We ran DFT-PBEsol on In2GaAlO6 (R3) (remark: doubtful) and found that its hole mass (harmonic mean over directions) is 1.717 m_e.
When rutile nickel(II) fluoride (P4_2/mnm, No. 136) is calculated with DFT (r2SCAN), the lattice constant a is 4.644 Å, the lattice constant c is 3.063 Å, the density is 4.861 g/cm³ and the mean distance to the nearest neighbour is 1.989 Å. Measurements on it find a = 4.651, c = 3.084 Å (diffraction) and a density of 4.7 g/cm³ (298 K).
We ran DFT-PBEsol on CaBe2Ge2-type SrPt2As2 ((100) biaxial strain, ε_∥ = -2.4%, ε_⊥ = 0) (remark: doubtful) and found that its energy relative to the unstrained cell is 20.38 meV/atom.
We ran DFT (r2SCAN) on Li2CoNiO4 (Imma, No. 74) and found that its net magnetic moment is 0.1 μB per atom.
We ran SevenNet-0 (machine-learned potential) on YLuSc2O6 (P-6m2, No. 187) and found that its volume is 14 Å³ per atom.
When K2Ge2Se5 (P2_1/m, No. 11) (+4.5% shear, axes [001] and [010]) is calculated with DFT-PBE, the mean electron effective mass is 0.36 electron masses.
We ran DFT-PBE on Mg5ZnO6 (C2/m, No. 12) ((001) biaxial strain, ε_∥ = -3%, ε_⊥ = 0) and found that its energy relative to the unstrained cell is 23.45 meV/atom and its mean in-plane stress, positive in tension is -13.50 GPa.
When FeCo3S8 (R-3, No. 148) (+1% biaxial strain parallel to (0001)) is calculated with DFT-PBE, the net magnetic moment is 0.2 μB per atom.
When Bi2SbTe3 (P3m1, No. 156) is calculated with PBE+D3(BJ), the volume is 33 Å³ per atom.
When Ru2Co4InAl (R-3m, No. 166) is calculated with WC (remark: doubtful: it includes the strain energy of another functional's geometry), the formation energy is 0.1 eV per atom.
We ran DFT-PBE on ZrTiGe2Si2 (C2, No. 5) and found that its density of states within about 0.2 eV of the Fermi level is 0.362 states/eV per atom.
When NbNiSi (F-43m, No. 216) is calculated with PET-OMat-S (machine-learned potential), the shear modulus (Hill average) is 57.66 GPa, the Young's modulus (Hill average) is 156.4 GPa, the elastic constant C11 is 256.3 GPa, the elastic constant C12 is 143.3 GPa, the elastic constant C44 is 58.42 GPa and the Poisson's ratio (Hill average) is 0.356.
When filled skutterudite LaFe4P12 ((001) biaxial strain, ε_∥ = +1%, ε_⊥ = 0) is calculated with DFT-PBEsol, the mean distance to the nearest neighbour is 2.279 Å, the shortest distance from Fe to its first shell of neighbours is 2.230 Å and the longest distance from Fe to its first shell of neighbours is 2.242 Å.
We ran HSE06@PBE on Y2InGaS6 (P-6m2, No. 187) (at p = 16 GPa) and found that its theoretical band gap is 1.7 eV.
We ran DFT-PBEsol on RbPb2AsBr2 (P-6m2, No. 187) and found that its bulk modulus is 30 GPa.
We ran DFT-PBEsol on KLaRu2O6 (Amm2, No. 38) and found that its lowest optical phonon at the zone centre (negative if imaginary) is 109.4 cm⁻¹.